First-principles data

Compound	Space group	Case	experiment	Functional	Remark	Result
LiZnP	F-43m	-	volume 16.08 Å³/atom (diffraction)	PET-OMat-S+D3(BJ) (machine-learned potential)	-	atomic volume 15.0 Å^3/atom
TiAgAl$_2$	P4/mmm	-	-	DFT-r2SCAN	-	direction-averaged ρλ 13.73 10⁻¹⁶ Ω m²; ab-plane ρ × λ 16.81 10⁻¹⁶ Ω m²; ρλ along the c-axis 10.05 10⁻¹⁶ Ω m²; isotropic Poisson ratio (VRH) 0.264; longitudinal wave velocity of the polycrystalline aggregate 6.167 km/s; transverse acoustic velocity v$_T$ in polycrystalline form 3.491 km/s
AgLi	I4$_1$/amd	-	-	DFT (LDA)	-	DOS within ~0.2 eV of E$_F$ 0.307 states/eV per atom; Fermi-surface average of v$_F$ 9.012 10⁵ m/s
cubic boron arsenide	-	uniaxial strain ∥ [111]: +3%	-	DFT (LDA)	-	hole conductivity effective mass (directional harmonic mean) 0.239 mₑ
BaSrMo$_2$O$_8$	I-4	-	-	DFT-PBEsol	-	mass per unit volume 4.902 g/cm3; average nearest-neighbour interatomic distance 1.920 Å; a 5.489 Å; lattice parameter c 12.25 Å; mean Ba–neighbor distance (8 nearest neighbors) 2.695 Å; mean Sr–neighbor distance (8 nearest neighbors) 2.623 Å
delafossite copper gallium oxide	R-3m	-	volume 11.32 Å³/atom (diffraction)	MACE-MPA-0 (machine-learned potential)	-	atomic volume 11.5 Å^3/atom
B2 TaMo	-	-	-	DFT-r2SCAN	-	atomic volume 16.7 Å^3/atom
3C-gallium phosphide	-	(111) plane strained biaxially by -1%	unstrained GaP (F-43m): volume 20.24 Å³/atom (diffraction)	PBE+D3(BJ)	-	atomic volume 19.9 Å^3/atom
Li5Mg3	Cmmm	-	-	DFT-PBEsol	-	transverse acoustic velocity v$_T$ in polycrystalline form 3.078 km/s; Debye temperature derived from elastic moduli 377.5 K
cubic sodium sulfide	-	-	bulk modulus 49.4 GPa (antifluorite)	DFT-PBEsol	-	bulk modulus 30 GPa
ScAl$_2$N$_3$	I-4m2	uniaxial strain ∥ [110]: -1.5%	-	SevenNet-0 (machine-learned potential)	-	atomic volume 11.8 Å^3/atom
delafossite CuInO2	R-3m	-	-	BLYP	-	G$_H$ 33.80 GPa; Hill Young's modulus E$_H$ 91.64 GPa; elastic stiffness constant C$_{11}$ 149.7 GPa; elastic stiffness constant C$_{12}$ 62.19 GPa; elastic stiffness constant C$_{13}$ 76.20 GPa; elastic stiffness constant C$_{33}$ 259.3 GPa
Sc2O3	P-3m1	-	Sc2O3 (Ia-3): highest zone-centre phonon 669 cm⁻¹ (powder, Raman)	DFT-PBEsol	without LO-TO splitting	maximum zone-center phonon frequency (no LO-TO splitting) 558 cm^-1
wurtzite cadmium sulfide	-	-	volume 25.12 Å³/atom (diffraction)	PET-MAD-S 1.6 (machine-learned potential)	-	atomic volume 25.4 Å^3/atom
hcp magnesium	-	(10-10) plane strained biaxially by +4.5%	-	DFT-PBEsol	doubtful	ΔE vs. the undeformed cell 12.17 meV/atom
wurtzite gallium nitride	-	(11-20) plane strained biaxially by -0.8%	unstrained GaN (wurtzite, P63mc): bulk modulus 195 GPa	DFT-PBEsol	-	bulk modulus 199 GPa
zinc-blende SiGe	-	(001) plane strained biaxially by -0.8%	-	DFT-r2SCAN	-	ΔE vs. the undeformed cell 1.472 meV/atom; average in-plane stress (σ$_{xx}$ + σ$_{yy}$)/2 (tensile > 0) -1.361 GPa
Rh$_2$CuAl	P4/mmm	-	-	PET-OMAD-S (machine-learned potential)	without LO-TO splitting	maximum zone-center phonon frequency (no LO-TO splitting) 311 cm^-1
B1 hafnium nitride	-	-	HfN (Fm-3m): plasma energy 7.3 eV (film, 295 K, Drude-Lorentz fit to published optical spectra)	DFT-PBEsol	-	DOS within ~0.4 eV of E$_F$ 0.298 states/eV per atom; ħω_p (directional average) 9.319 eV; direction-averaged ρλ 6.507 10⁻¹⁶ Ω m²
Ti2Pt2GeSi	P-4m2	-	-	PET-OMAD-S (machine-learned potential)	-	heat of formation -0.94 eV atom⁻¹
In3GaN4	P-4m2	-	-	DFT-PBEsol	-	bulk modulus 145 GPa
omega-phase titanium	-	at a pressure of 3 GPa	-	LAK	doubtful: the average over energy may be far from the value at the Fermi level itself, and can even change the other way	DOS within ~0.2 eV of E$_F$ 0.667 states/eV per atom
Cd$_4$TeS$_3$	Cm	-	-	PET-OMAD-S (machine-learned potential)	-	heat of formation -0.54 eV atom⁻¹
cristobalite-type boron arsenate	-	at a pressure of 3 GPa	-	DFT-PBEsol	-	calculated minimum direct band gap 4.783 eV
fluorite-type AuIn$_2$	-	at a pressure of 4 GPa	-	WC	-	DOS within ~0.2 eV of E$_F$ 0.333 states/eV per atom; Fermi-surface average of v$_F$ 11.87 10⁵ m/s
phi-AgIn$_2$	I4/mcm	-	-	SevenNet-0 (machine-learned potential)	-	heat of formation -0.05 eV atom⁻¹
SnPb3Te4	Pm-3m	-	-	DFT-PBEsol	-	mass per unit volume 7.905 g/cm3; average nearest-neighbour interatomic distance 3.202 Å; a 6.405 Å; mean Pb–neighbor distance (6 nearest neighbors) 3.202 Å; mean Sn–neighbor distance (6 nearest neighbors) 3.202 Å
LiNO3	R-3c	+1.6% biaxial strain in the (0001) plane	-	PET-OMAD-S (machine-learned potential)	-	ΔE vs. the undeformed cell 1.832 meV/atom; average in-plane stress (σ$_{xx}$ + σ$_{yy}$)/2 (tensile > 0) 1.843 GPa
CuAu-ordered Ga$_2$PAs	-	(001) plane strained biaxially by -3%	-	PBE+D3	doubtful	ΔE vs. the undeformed cell 15.49 meV/atom; average in-plane stress (σ$_{xx}$ + σ$_{yy}$)/2 (tensile > 0) -3.971 GPa
ZrRuNiSi$_2$	I-4m2	-	-	WC	-	DOS within ~0.2 eV of E$_F$ 0.490 states/eV per atom
Si$_2$GeSn	P-4m2	(001) plane strained biaxially by -1%	-	PET-OMat-S (machine-learned potential)	-	atomic volume 24.6 Å^3/atom
wurtzite zinc sulfide	P6$_3$mc	uniaxial strain ∥ [0001]: +1%, transverse dimensions constant	unstrained ZnS (F-43m): highest zone-centre phonon 276.9 cm⁻¹ (inelastic neutron scattering at room temperature)	PET-OMat-S (machine-learned potential)	without LO-TO splitting	maximum zone-center phonon frequency (no LO-TO splitting) 314 cm^-1